compound, symmetry, system, lab value, theory, remark, result
trigonal InCu2ScO4, "P-3m1, trigonal", +2% biaxial strain in the (0001) plane, -, DFT (PBEsol), -, strain along the (0001) plane normal -1.184 %
trigonal Al3Ru2Rh, "P-3m1, trigonal", -, -, SevenNet-l3i5 (machine-learned potential), -, enthalpy of formation -0.9 eV per atom
Ni2In3, P-3m1, -, volume 17.65 Å³/atom (diffraction), DFT (PBE), -, mean atomic volume 18 Å³/atom
bismuth telluride iodide (BiTeI), -, 2D sheet, -, DFT (PBEsol), -, average electron effective mass 0.17 mₑ
tetragonal MnBaSb2, "I4/mmm, tetragonal", -, volume 31.22 Å³/atom (diffraction), PET-OMat-S (machine-learned potential), -, mean atomic volume 31 Å³/atom
half-Heusler yttrium platinum bismuthide, -, +1% uniaxial strain along [111], -, optB88-vdW, -, mean atomic volume 26 Å³/atom
ZnSnS2, -, 2D sheet, -, PBEsol+D3(BJ), -, calculated minimum direct energy gap 1.898 eV
HfZr2NbO8, P-4m2, -, -, WC, doubtful, density of states N(E) averaged over approximately EF ± 0.4 eV 0.253 states/eV per atom
BiSbS3, -, 2D sheet, -, DFT (PBEsol), -, calculated minimum direct energy gap 1.519 eV
Zn4Ga2O7, P63/mmc, -, -, MACE-MPA-0 (machine-learned potential), -, frequency of the lowest Γ-point optical mode (negative values denote imaginary frequencies) 25.32 cm^-1
tetragonal ScLaCaO4, "I4mm, tetragonal", -, -, SevenNet-l3i5 (machine-learned potential), -, frequency of the lowest Γ-point optical mode (negative values denote imaginary frequencies) -194.6 cm^-1
NiAl2, P-3m1, +1% biaxial strain in the (0001) plane, -, DFT (LDA), -, density of states N(E) averaged over approximately EF ± 0.2 eV 0.425 states/eV per atom
orthorhombic WIrO5, "Amm2, orthorhombic", -0.8% biaxial strain in the (001) plane, -, DFT (r2SCAN), -, density of states N(E) averaged over approximately EF ± 0.2 eV 0.228 states/eV per atom; strain energy Es 3.518 meV atom⁻¹; mean in-plane stress (negative in compression) -5.106 GPa
tetragonal GaInMn6C2, "P4/mmm, tetragonal", -, -, DFT (PBE), -, mean atomic volume 12 Å³/atom
LaCo2GeSi, I4mm, "-2.25% biaxial strain in the (110) plane, other dimensions held", -, DFT (PBE), -, ⟨dNN⟩ 2.444 Å; minimum first-shell coordination distance d_min of Ge 2.349 Å; longest Ge bond length in the first coordination shell 2.349 Å
monoclinic GeZr2O6, "C2, monoclinic", -, -, DFT (PBEsol), -, mean atomic volume 17 Å³/atom